CaCu5-type NdPt5; PBEsol; lattice constant a: 5.335 Å; c-axis length: 4.375 Å; density: 17.24 g/cc; mean NN distance: 2.739 Å; vs measured: a = 5.35, c = 4.39 Å (quoted from Pearson's handbooks)
CdInNi2Zr [Cmmm], uniaxially strained by +1% along [001]; PBEsol; lattice constant a: 9.485 Å; unit-cell edge length b: 9.806 Å; c-axis length: 3.577 Å; density: 8.702 g/cc; mean NN distance: 2.569 Å; shortest center-to-vertex distance in the Cd coordination polyhedron: 2.702 Å
VReS2Te2 [P-6m2], -1.5% biaxial strain in the (0001) plane; PBE+D3(BJ); lattice constant a: 3.208 Å; c-axis length: 12.33 Å; density: 8.409 g/cc; mean NN distance: 2.526 Å; shortest center-to-vertex distance in the Te coordination polyhedron: 2.701 Å; maximum distance from Te to its first-shell neighbors: 2.701 Å
HfSn3O8 [Pmmm], +4.5% biaxial strain in the (010) plane; PBEsol; lattice constant a: 3.349 Å; unit-cell edge length b: 6.642 Å; c-axis length: 7.096 Å; density: 6.971 g/cc; mean NN distance: 2.099 Å; shortest center-to-vertex distance in the Sn coordination polyhedron: 2.052 Å